## cesium nitride CsN<sub>2</sub> (I4/mmm)
PET-OMAD-S (machine-learned potential) results
volume per atom: 25.4 Å³/atom

## ordered VSnS<sub>3.5</sub>Se<sub>0.5</sub> (P3m1), ε_[11-20] = -1%, uniaxial
PET-OMat-S+D3(BJ) (machine-learned potential) results
volume per atom: 20.0 Å³/atom

## ordered HgTe<sub>0.25</sub>Se<sub>0.75</sub> (P-43m), +2% (001) biaxial strain
PET-OMat-S (machine-learned potential) results
volume per atom: 32.7 Å³/atom

## cobalt nickel silicide Co<sub>3</sub>NiSi<sub>4</sub> (P2<sub>1</sub>), +1.5% (100) biaxial strain
PET-OMat-S (machine-learned potential) results
volume per atom: 11.2 Å³/atom

## AsIn<sub>6</sub>P<sub>5</sub> (C222)
WC results
volume per atom: 26.4 Å³/atom

## MoSeTe (P6<sub>3</sub>mc)
PBE+D3(BJ) results
volume per atom: 21.8 Å³/atom

## BaO<sub>4</sub>S (Cmcm)
SevenNet-0 (machine-learned potential) results
volume per atom: 17.6 Å³/atom
observed: BaO4S (Pnma): volume = 14.46 Å³/atom (diffraction)

## tantalum tungsten molybdenum nitride TaWMo<sub>2</sub>N<sub>4</sub> (P3m1), ε_[0001] = -0.5%, uniaxial
GGA-PBEsol results
volume per atom: 10.0 Å³/atom

## barium bismuth tantalum sulfide Ba<sub>2</sub>BiTaS<sub>6</sub> (Fm-3m)
GGA-PBEsol results
volume per atom: 26.0 Å³/atom

## Ti-Ta-Co compound Ti<sub>3</sub>TaCo<sub>12</sub> (R-3m), +2.4% (0001) biaxial strain
MACE-MPA-0 (machine-learned potential) results
volume per atom: 12.2 Å³/atom

## ordered Sn<sub>0.25</sub>Ge<sub>0.25</sub>Si<sub>0.5</sub>O<sub>2</sub> (Imm2), pressure: 15 GPa
SevenNet-0 (machine-learned potential) results
volume per atom: 9.0 Å³/atom

## Mg<sub>3</sub>Na<sub>2</sub>P<sub>2</sub>S (P4/mmm), -2.4% (001) biaxial strain
SevenNet-0 (machine-learned potential) results
volume per atom: 18.7 Å³/atom

## Bi2FeAlO6 (R3), +1% uniaxial strain along [0001]
GGA-PBE results
volume per atom: 12.4 Å³/atom

## niobium aluminum nitride Nb<sub>4</sub>AlN<sub>5</sub> (R-3m)
MACE-MPA-0 (machine-learned potential) results
volume per atom: 10.5 Å³/atom

## rhombohedral BiFeO<sub>3</sub> (R3c), +1.5% (0001) biaxial strain
SevenNet-l3i5 (machine-learned potential) results
volume per atom: 13.2 Å³/atom
observed: unstrained BiFeO3 (R3c): volume = 12.48 Å³/atom (diffraction)

## ordered CdS<sub>0.6</sub>Se<sub>0.4</sub> (I-4m2)
GGA-PBEsol results
volume per atom: 26.1 Å³/atom